Q: What does PBEsol give for BaTaNO2 (P4mm) (remark: without LO-TO splitting)?
A: The highest zone-center phonon frequency is 677 cm-1.

Q: What does optB88-vdW give for WC-type ruthenium monoboride ((11-20)-plane biaxial strain: +3.6%) (remark: without LO-TO splitting)?
A: The highest zone-center phonon frequency is 471 cm-1.

Q: What does LC-ωPBE give for Al6BP7 (No. 160) (remark: doubtful: the result may have an error that comes from the set-up or the analysis)?
A: The calculated smallest direct gap is 10.90 eV.

Task: estimate the HSE06 result for Ba2ZnO3 (Pnma) (on the lattice of Sr2ZnO3).
Answer: lowest optical phonon at the zone centre (negative if imaginary) 51.79 cm⁻¹

Q: What does PBEsol give for BaS2 (barium disulfide) (No. 140)?
A: The lowest optical phonon at the zone centre (negative if imaginary) is -36.41 cm⁻¹.

Task: estimate the MACE-MPA-0 (machine-learned potential) result for RbCsH2Se2 (No. 6) (remark: doubtful: it relaxed to a cell whose proportions differ from the given one's by over 8%).
Answer: volume 31.4 Å³/atom

Task: estimate the PBEsol result for ordered InP0.2Sb0.8 (No. 160).
Answer: density of states within about 0.2 eV of the Fermi level 0.047 states/eV per atom

Task: estimate the WC result for Li2PbI4 (C2/m).
Answer: calculated smallest direct gap 2.734 eV

Q: What does RPA@r2SCAN give for ScGe2SbSeS4 (Cm)?
A: The formation energy is -0.73 eV/atom.

Task: estimate the vdW-DF3-opt1 result for CaZrO3 (calcium zirconium trioxide) (No. 63).
Answer: volume 12.5 Å³/atom
In the lab, CaZrO3 (Pm-3m) shows a volume of 12.99 Å³/atom (diffraction).

Q: What does B1WC give for LaInO3 (lanthanum indium oxide) (No. 194)?
A: The calculated smallest direct gap is 3.795 eV.

Task: estimate the PBEsol result for BeAg2GeTe3Se (P1).
Answer: lowest optical phonon at the zone centre (negative if imaginary) 28.63 cm⁻¹

Q: What does PET-OMat-S (machine-learned potential) give for AgAlS2 (silver thioaluminate) (No. 166) ((0001)-plane biaxial strain: +1%)?
A: The volume is 20.5 Å³/atom.
In the lab, unstrained AgAlS2 (P3m1) shows a volume of 18.14 Å³/atom (diffraction).

Q: What does PET-OMAD-S (machine-learned potential) give for CsLuO2 (P63/mmc) (on the lattice of RbLuO2) (remark: without LO-TO splitting)?
A: The highest zone-center phonon frequency is 484 cm-1.

Q: What does PBEsol give for La2AsTe (R-3m)?
A: The lowest optical phonon at the zone centre (negative if imaginary) is 101.8 cm⁻¹, the resistivity from phonons at 300 K (in the basal plane) is 22.61 μΩ cm, the resistivity from phonons at 300 K (along c) is 30.15 μΩ cm, the electron-phonon coupling constant λ is 0.245 and the electrons' mean free path at 300 K is 9.131 nm.

Task: estimate the AM05 result for SnPtGe (F-43m).
Answer: bulk modulus 119 GPa